Formula, Space group, Case, experimental value, Functional, Remark, Result
MoReS3Se, #25, -, -, rev-vdW-DF2, -, distance from Se to its farthest first-shell neighbor 2.555 Å
CsRbFCl, #99, -, -, SevenNet-l3i5 (machine-learned potential), -, G_VRH 3.83 GPa; Hill Young's modulus E_H 10.42 GPa; elastic stiffness c11 24.69 GPa; elastic stiffness c12 11.37 GPa; elastic stiffness c13 6.31 GPa; elastic stiffness c33 16.79 GPa
MnFeNi6, #65, +1.5% isotropic strain within the (001) plane, -, MEAM (force field), -, volume per atom 11.4 Å3/atom
C15 MgCu2, -, -, "formation enthalpy = -35.1 kJ/mol (cubic, 298 K)", PET-OMat-S (machine-learned potential), -, heat of formation -0.14 eV per atom
CoNbS4, -, "sheet, +1% uniaxial strain along a shortest lattice vector", -, DFT-HSE06, "doubtful: the step to a band edge, which was taken from another method's bands, may not hold here", IP 6.14 eV
Hf2WTiO8, C2/m, -0.8% biaxial strain in the (010) plane, -, PET-MAD-S 1.6 (machine-learned potential), -, "ΔE vs. the undeformed cell 1.393 meV/atom; average in-plane normal stress (+ tensile, − compressive) -2.249 GPa"
Ru3NiSi8, Cmmm, at 5 GPa, -, optB88-vdW, -, volume per atom 14.4 Å3/atom
BaSnO3, #155, -, -, PBE+D3, doubtful: it includes the strain energy of another functional's geometry, heat of formation -1.92 eV per atom
Li2GeS3, #9, +3.38% shear deformation between [001] and [010], -, SCAN, doubtful, m_e* 1.35 m_e
zincblende GaBi, -, -, -, DFT-r2SCAN, doubtful: it includes the strain energy of another functional's geometry, heat of formation -0.02 eV per atom
ordered Hf0.5Zr0.5S2, #164, "under biaxial strain of +1.6% in the (0001) plane, other dimensions fixed", -, GW (G0W0@PBE), -, calculated energy gap 1.69 eV
hawleyite (CdS), -, -, "band gap = 2.42 eV (sphalerite, 298 K)", PBE+D3(BJ), -, calculated E_g (direct) 1.085 eV
cubic SrRuO3, -, 5 GPa, "SrRuO3 (orthorhombic perovskite, Pnma) at ambient pressure: saturation moment per atom = 0.28 μB", HSEsol, -, net magnetization 0.43 μB per atom
Mg2CdCaS4, Cm, -, -, HSE06@PBE, -, calculated E_g (direct) 3.526 eV
Al4PN2Sb, Pmm2, -, -, PET-OMat-S (machine-learned potential), -, incompressibility 104 GPa
InGaTe2, I222, -4.5% biaxial strain in the (001) plane, -, vdW-DF-C09, -, "ΔE vs. the undeformed cell 25.14 meV/atom; average in-plane normal stress (+ tensile, − compressive) -3.180 GPa"
ordered Sn0.1Si0.4Ge0.5, #8, -, -, PET-OMAD-S (machine-learned potential), -, volume per atom 22.5 Å3/atom
ordered W0.375Mo0.625N, #187, under uniaxial strain of +1.5% in the [0001] direction, -, DFT-r2SCAN, -, average strain perpendicular to the loading direction -0.352 %
Yb2RbTlS2Se2, R3m, -, -, DFT-PBEsol, -, calculated energy gap 0.00 eV
In2GaAlO4, P-3m1, -, -, DFT-PBEsol, -, volume per atom 12.2 Å3/atom
delafossite CuInO2, -, -, -, DFT-r2SCAN, -, lowest q = 0 optical phonon frequency ν_opt (minus sign if imaginary) 127.4 cm-1
Fe2CoNi, #123, -, -, DFT-PBEsol, -, heat of formation 0.04 eV per atom
InBN2, #25, -, -, r²SCAN+rVV10, -, mass per unit volume 5.181 g cm⁻³; mean NN distance 1.596 Å; unit-cell parameter a 2.855 Å; b lattice parameter 6.223 Å; lattice constant c 5.542 Å; mean In-site bond distance (CN = 3) 2.021 Å
CoPtNi2Al4, #139, "under biaxial strain of -1.5% in the (001) plane, other dimensions fixed", -, DFT-PBE, -, mean NN distance 2.526 Å; shortest center-to-vertex distance in the Co coordination polyhedron 2.526 Å; distance from Co to its farthest first-shell neighbor 2.526 Å
HfZrN2O, #8, "under biaxial strain of +4.5% in the (010) plane, other dimensions fixed", -, DFT-r2SCAN, -, mean NN distance 2.168 Å; shortest center-to-vertex distance in the Hf coordination polyhedron 2.082 Å; distance from Hf to its farthest first-shell neighbor 2.449 Å
orthorhombic SrSnO3, #62, -, -, MACE-MPA-0+D3(BJ) (machine-learned potential), -, heat of formation -2.52 eV per atom
Ir3Ni5Ge2Si6, #6, -2% isotropic strain within the (001) plane, -, PET-OMat-S (machine-learned potential), -, volume per atom 13.3 Å3/atom
InAlO3, Cm, -, -, DFT-PBEsol, doubtful, hole eff. mass (directional harmonic avg.) 2.636 m_e
θ-Ni2Si, #194, -, volume = 10.22 Å³/atom (diffraction), MACE-MPA-0 (machine-learned potential), -, volume per atom 11.0 Å3/atom
ordered Cd0.5Mg0.25Zn0.25Te, #39, -, -, DFT-PBEsol, doubtful: it includes the strain energy of another functional's geometry, ΔE relative to the I-4 configuration 2.646 meV/atom
RbRu4O8, #87, -, -, DFT-PBEsol, -, volume per atom 11.8 Å3/atom
GaP, -, +1.6% isotropic strain within the (001) plane, unstrained GaP (F-43m): smallest direct gap = 2.9 eV (300 K), GW (G0W0@PBE), -, calculated E_g (direct) 2.163 eV